{"compound": "wurtzite aluminium antimonide", "space_group": "P63mc, #186", "system": "uniaxial [0001] strain of -2.25%", "method": "r2SCAN meta-GGA", "remark": "without LO-TO splitting", "top optical phonon [cm⁻¹]": 333, "expt.": "unstrained AlSb (F-43m): highest zone-centre phonon = 319 cm⁻¹ (infrared reststrahlen reflectivity)"}
{"compound": "full-Heusler MnCo2Ga", "method": "PW91", "density of states within about 0.2 eV of the Fermi level [states/eV per atom]": 0.566, "mean Fermi velocity [10⁵ m/s]": 1.977, "spin polarisation near the Fermi level [%]": 69.16, "largest spin moment on one atom [μB]": 2.815, "expt.": "ordered moment = 3 μB (L21, for Mn)"}
{"compound": "γ-P3N5", "space_group": "Imm2", "method": "DFT-LDA", "volume [Å³ per atom]": 9.1, "expt.": "volume = 9.25 Å³/atom (diffraction)"}
{"compound": "WRh", "space_group": "P-6m2, #187", "method": "DFT (PBEsol)", "energy of formation [eV per atom]": -0.08}
{"compound": "Ge2SbGaTe5", "space_group": "P3m1, #156", "method": "DFT (PBEsol)", "density of states within about 0.2 eV of the Fermi level [states/eV per atom]": 0.291}
{"compound": "Ta3V3GaGe", "space_group": "R3", "system": "at 5 GPa", "method": "DFT (PBEsol)", "lattice constant a [Å]": 6.960, "lattice constant c [Å]": 8.395, "density [g/cm³]": 11.86, "mean distance to the nearest neighbour [Å]": 2.506, "shortest distance from Ga to its first shell of neighbours [Å]": 2.713, "longest distance from Ga to its first shell of neighbours [Å]": 2.785}
{"compound": "Hf2ZrTi2N5", "space_group": "Imm2", "method": "PET-OMAD-S (machine-learned potential)", "volume [Å³ per atom]": 10.7}
{"compound": "HfPtSe4", "space_group": "P2/m, #10", "system": "(100) plane strained biaxially by +1%", "method": "r2SCAN+D3(BJ)", "energy relative to the unstrained cell [meV/atom]": 1.829, "mean in-plane stress, positive in tension [GPa]": 1.247}
{"compound": "Na4Br3Cl", "space_group": "Pm-3m, #221", "system": "(001) plane strained biaxially by -1%", "method": "r2SCAN meta-GGA", "remark": "doubtful", "strain normal to the (001) plane [%]": 0.208}
{"compound": "YInAl2N4", "space_group": "C2/m", "method": "DFT (PBEsol)", "remark": "without LO-TO splitting", "top optical phonon [cm⁻¹]": 637}
{"compound": "Ti5Nb2NiSi8", "space_group": "Pm, #6", "method": "r2SCAN meta-GGA", "density of states within about 0.4 eV of the Fermi level [states/eV per atom]": 0.450}
{"compound": "TiTaSiGe", "space_group": "Pmm2", "system": "+1.6% biaxial strain in the (010) plane", "method": "DFT (PBEsol)", "longest distance from Ta to its first shell of neighbours [Å]": 3.106, "strain normal to the (010) plane [%]": -1.518}
{"compound": "Cr2WVN4", "space_group": "P3m1, #156", "method": "DFT (PBEsol)", "volume [Å³ per atom]": 8.6}
{"compound": "V2Ti2S7Se", "space_group": "P3m1, #156", "method": "PBE+D3(BJ)", "energy of formation [eV per atom]": -1.16}
{"compound": "Zn2SnGeO6", "space_group": "R3, #146", "method": "MACE-MPA-0 (machine-learned potential)", "shear modulus (Hill average) [GPa]": 40.52, "Young's modulus (Hill average) [GPa]": 111.4, "elastic constant C11 [GPa]": 282.5, "elastic constant C12 [GPa]": 135.5, "elastic constant C13 [GPa]": 78.36, "elastic constant C33 [GPa]": 214.7}
{"compound": "TiSnS4", "space_group": "Imma", "system": "-3% biaxial strain in the (001) plane", "method": "DFT (PBE)", "lattice constant a [Å]": 6.771, "lattice constant b [Å]": 7.212, "lattice constant c [Å]": 10.66, "density [g/cm³]": 3.763, "mean distance to the nearest neighbour [Å]": 2.471, "shortest distance from Sn to its first shell of neighbours [Å]": 2.541}